Compound; Space group; System; Method; Remark; Top optical phonon [cm⁻¹]; measured
Ga2TeS; P63mc; P = 2 GPa; PET-OMat-S+D3(BJ) (machine-learned potential); without LO-TO splitting; 313; -
B4PAsSb2; R3m; -; r²SCAN; without LO-TO splitting; 754; -
BaCaFe; P21/m; -; PET-OMat-S (machine-learned potential); without LO-TO splitting; 175; -
YRuCu; Imma; +2% biaxial strain in the (001) plane, other dimensions held; PBEsol; without LO-TO splitting; 240; -
CsKCd2SPo2; Cm; (001) biaxial strain, ε_∥ = +3.6%, ε_⊥ = 0; HSE06; without LO-TO splitting; 282; -
Sn2Si3C4Ge; R3m; -; PET-OMAD-S (machine-learned potential); without LO-TO splitting; 810; -
Ga3AlN4; R3m; +1.6% uniaxial strain along [11-20]; PET-OMat-S (machine-learned potential); without LO-TO splitting; 748; -
GaAl5N4P2; P3m1; P = 1.5 GPa; r²SCAN; without LO-TO splitting; 760; -
AuGeTe4; C2/m; -; PBEsol; without LO-TO splitting; 158; -
monoclinic copper germanium sulfide; -; +1.6% axial strain in the [001] direction; PET-MAD-S 1.6 (machine-learned potential); without LO-TO splitting; 384; -
Ti2CuAl; P4/mmm; -; HSE06; without LO-TO splitting; 345; -
Cs3RbTe2; P-4m2; at 0.5 GPa; LDA; without LO-TO splitting; 94; -
Ga3As3Te4Se2; P-1; -; r²SCAN; without LO-TO splitting; 166; -
Mg2ZnS3; Cc; -; r²SCAN; without LO-TO splitting; 356; -
AgGaSTe; Cc; -; MACE-MPA-0+D3(BJ) (machine-learned potential); without LO-TO splitting; 318; -
Na2CuTaS4; I-42m; -; PET-OMat-S (machine-learned potential); without LO-TO splitting; 412; -
L12 TaIr3; Pm-3m; at 8 GPa; r²SCAN; without LO-TO splitting; 188; -
chalcopyrite MgSnSb2; -; -; PBEsol; without LO-TO splitting; 252; -
Y4Cu4O4SSe3; P4mm; -; r²SCAN; without LO-TO splitting; 605; -
scheelite-type YVO4; I41/a; -; AM05; without LO-TO splitting; 831; highest zone-centre phonon = 828 cm⁻¹ (Raman scattering)
HfSc3Ir2; Fmm2; -; r²SCAN; without LO-TO splitting; 237; -
Al4PAsSb2; Pmm2; -; SevenNet-l3i5 (machine-learned potential); without LO-TO splitting; 369; -
Cs2CaH2F2; I4/mmm; P = 2 GPa; PBE0+SOC; without LO-TO splitting; 998; -
Zr3Mo3N4; R32; -; PET-OMAD-S (machine-learned potential); without LO-TO splitting; 619; -